Nd2BiO2 (I4/mmm): calculated and measured properties

Lattice constant c: calculated: DFT (PBEsol) 13.63 Å | expt.: 13.67 Å (powder)
Lattice constant a: calculated: DFT (PBEsol) 3.927 Å | expt.: 3.993 Å (powder)